DFT results

CaFe₂Ga₃ [Cmcm, orthorhombic]
functional: GGA-PBE
calculated gap between filled and empty bands at the mesh's k-points, which can be wider than the band gap (0 if under 0.1 eV): 0.00 eV

Sr₂CaMoO₆ [I4/m, tetragonal]
functional: DFT-LDA
calculated smallest direct gap: 2.378 eV
experimental value: Sr2CaMoO6 (P21/c): band gap = 2.7 eV (powder, diffuse reflectance)

Mg₂ZrTiS₆ [R3, rhombohedral]
functional: GGA-PBE
lattice constant a: 6.356 Å
lattice constant c: 17.47 Å
density: 3.098 g/cm³
mean distance to the nearest neighbour: 2.477 Å
shortest distance from Ti to its first shell of neighbours: 2.401 Å
longest distance from Ti to its first shell of neighbours: 2.514 Å

In₂GaAs₂P₅ [R3m, rhombohedral]
functional: PET-OMat-S (machine-learned potential)
bulk modulus: 54 GPa

ordered Hf₀.₅Ti₀.₅Se₂ [P4̄m2, tetragonal]
functional: PW91
remark: doubtful: it includes the strain energy of another functional's geometry
energy of formation: -0.90 eV per atom

rutile SnO2 [P42/mnm], at 4.5 GPa
functional: GGA-PBE
remark: doubtful
lowest optical phonon at the zone centre (negative if imaginary): 93.92 cm⁻¹

zinc aluminate spinel, uniaxially strained by +1.5% along [111]
functional: GGA-PBEsol
calculated smallest direct gap: 3.808 eV

Sn₃S₅Se [P3m1, trigonal]
functional: optB88-vdW
calculated band gap: 0.73 eV

AgNiZr₂F₁₁ [C2/m, monoclinic]
functional: PBE+U
largest spin moment on one atom: 1.860 μB

ordered Ga₀.₅Al₀.₅P [P3m1, trigonal]
functional: GGA-PBE
hole mass (harmonic mean over directions): 0.315 m_e

Ga5AlP6 [P3m1]
functional: GGA-PBE
energy of formation: -0.44 eV per atom

palladium diselenide (PdSe₂) [Pa3̄, cubic], (110) in-plane biaxial strain of -0.75%
functional: DFT-LDA
density of states within about 0.4 eV of the Fermi level: 0.578 states/eV per atom
energy relative to the unstrained cell: 0.956 meV/atom
mean in-plane stress, positive in tension: -0.993 GPa

aluminum nitride (AlN) [Fm3̄m, cubic]
functional: GW (G₀W₀@PBE)
calculated band gap: 6.09 eV
experimental value: AlN (wurtzite, P63mc): band gap = 6.02 eV (298 K)

Ni2GeO4F2 [Pnma]
functional: vdW-DF-C09
remark: doubtful: it includes the strain energy of another functional's geometry
energy of formation: -1.37 eV per atom

MnP-type molybdenum monoarsenide
functional: revPBE
density of states within about 0.2 eV of the Fermi level: 0.620 states/eV per atom

KLiHfN2 [P-4m2]
functional: GGA-PBE
hole mass (harmonic mean over directions): 1.125 m_e

ScCu₆Al₆ [Immm, orthorhombic]
functional: r²SCAN
remark: doubtful: it includes the strain energy of another functional's geometry
energy of formation: -0.37 eV per atom

SnPtS₄ [P2/m, monoclinic], (001) in-plane biaxial strain of -1.5%
functional: GW (G₀W₀@PBE)
remark: doubtful: the k-points may have missed a band edge, or a crossing of bands
calculated band gap: 1.43 eV

SnSSe, 2D sheet
functional: MACE-MPA-0 (machine-learned potential)
lowest optical phonon at the zone centre (negative if imaginary): -52.31 cm⁻¹

HfAlC₂ [R3̄m, rhombohedral]
functional: PW91
lowest optical phonon at the zone centre (negative if imaginary): 174.2 cm⁻¹

mercuric fluoride (HgF₂) [Fm3̄m, cubic]
functional: HSE06@PBE
calculated band gap: 2.97 eV

InGaNSb [R3m]
functional: r²SCAN+D3(BJ)
density of states within about 0.2 eV of the Fermi level: 0.154 states/eV per atom

Hf₂ZrSiO₈ [I4̄m2, tetragonal], +1.5% equibiaxial strain in (001), other strain components zero
functional: rev-vdW-DF2
calculated smallest direct gap: 4.188 eV

InGa₄As₂Sb₃ [R3m, rhombohedral], (0001) in-plane biaxial strain of +3%
functional: PBE+D3
calculated band gap: 0.00 eV

TaNbSi4 [P2]
functional: PET-MAD-S 1.6 (machine-learned potential)
energy of formation: -0.50 eV per atom

lanthanum scandate (LaScO₃) [P3m1, trigonal]
functional: GGA-PBE
hole mass (harmonic mean over directions): 2.014 m_e

AgCu₃Ni₂Sn₂ [Pm, monoclinic]
functional: SevenNet-l3i5 (machine-learned potential)
bulk modulus: 118 GPa

Al₃N₂P [P3m1, trigonal]
functional: GGA-PBE
volume: 13.5 Å³ per atom

tetragonal PbTiO3 [P4mm], +1.6% uniaxial strain along [110], other dimensions held
functional: GGA-PBEsol
hole mass (harmonic mean over directions): 0.489 m_e
energy relative to the unstrained cell: 2.418 meV/atom
uniaxial stress, positive in tension: 4.220 GPa

Ba₂LaTi₃O₈ [P4/mmm, tetragonal]
functional: PW91
lowest optical phonon at the zone centre (negative if imaginary): 78.45 cm⁻¹

NaPb [P4/mmm, tetragonal]
functional: GGA-PBEsol
lowest optical phonon at the zone centre (negative if imaginary): 102.3 cm⁻¹

CoAg [P4/mmm], on the lattice of CoPt
functional: LDA (VWN)
density of states within about 0.2 eV of the Fermi level: 1.249 states/eV per atom
spin polarisation near the Fermi level: -75.86 %
largest spin moment on one atom: 1.624 μB